cubic barium zirconium oxide (ε = +2.4% along [111], all other strain components zero) was studied in revPBE (remark: doubtful), where its hole mass (harmonic mean over directions) equals 1.317 m_e.

Within rev-vdW-DF2, PtZnO2 (platinum zinc oxide) (P4/nmm, tetragonal) (remark: doubtful) is found to have a hole mass (harmonic mean over directions) of 4.331 m_e.

Y2Ge2O5 (P-3m1, trigonal) was studied in PBE (remark: doubtful: it includes the strain energy of another functional's geometry), where its energy of formation equals -2.11 eV per atom.

Within HSE06, gamma-HMnO2 (P21/c, monoclinic) (P = 8 GPa) is found to have a calculated smallest direct gap of 3.124 eV and a largest spin moment on one atom of 3.735 μB.

A sheet of Zr4N4Cl3Br was studied in PBEsol (remark: doubtful), where its electron affinity equals 4.72 eV.

Within r2SCAN+rVV10, InGa3Al2As6 (indium gallium aluminum arsenide) (P3m1, trigonal) ((11-20) in-plane biaxial strain of +0.5%) is found to have a hole mass (harmonic mean over directions) of 0.209 m_e.

Within PBEsol, Ti3Nb3Al2C4 (titanium niobium aluminum carbide) (P-3m1, trigonal) ((0001) in-plane biaxial strain of +1%) is found to have a density of states within about 0.4 eV of the Fermi level of 0.318 states/eV per atom, an energy relative to the unstrained cell of 3.165 meV/atom and a mean in-plane stress, positive in tension of 4.089 GPa.

Within SCAN, PtGe (platinum monogermanide) (P63/mmc, hexagonal) is found to have a density of states within about 0.2 eV of the Fermi level of 0.417 states/eV per atom and a mean Fermi velocity of 8.095 10⁵ m/s.

Na3SI (Pm-3m, cubic) was studied in PBE, where its bulk modulus equals 19 GPa.

As measured, unstrained FeNi (alloy, Fm-3m) has a saturation moment per atom of 1.64 μB (magnetic induction). L10 FeNi (P4/mmm) (+1% biaxial strain in the (001) plane) was studied in PBEsol, where its net moment equals 1.60 μB per atom.

Within PBEsol, MgMn3S4 (magnesium manganese sulfide) (P-4m2, tetragonal) is found to have a volume of 20.1 Å³ per atom.

Ge8SSe7 (Pm) was studied in WC, where its calculated smallest direct gap equals 0.664 eV.

Within LDA, MgTe (magnesium telluride) (P63/mmc, hexagonal) (P = 4 GPa) is found to have a change in volume of -7.826 %.

Within LDA, Mn6MgInC2 (manganese magnesium indium carbide) (Fm-3m, cubic) (FM spin arrangement) (remark: doubtful: it includes the strain energy of another functional's geometry) is found to have an energy of formation of 0.01 eV per atom.

Within PBE+D3(BJ), InGa3Te2Se2 (P3m1, trigonal) ((0001) in-plane biaxial strain of -4.5%, no out-of-plane cell relaxation) is found to have an energy relative to the unstrained cell of 37.69 meV/atom and a mean in-plane stress, positive in tension of -5.192 GPa.

CoIrGeSi (Pmn21, orthorhombic) was studied in LDA, where its density equals 10.99 g/cm³, its mean distance to the nearest neighbour equals 2.332 Å, its lattice constant a equals 3.206 Å, its lattice constant b equals 5.405 Å, its lattice constant c equals 6.136 Å and its mean distance from the Ir site to its 10 nearest neighbours equals 2.598 Å.